First-principles data

With PBEsol, we obtain for RuN2 in Pnnm a compression modulus of 333 GPa. As measured, it has a bulk modulus of 330 GPa (equation of state).
Calculations on ZrMn6AlSn5 in P-6m2 with r2SCAN yield a density of 7.34 g/cm3, a decomposition energy ΔEd (compound minus competing phases) of 21 meV atom⁻¹, an atomization energy per atom of 3.63 eV/atom and a DOS at EF of 0.56 per eV per atom.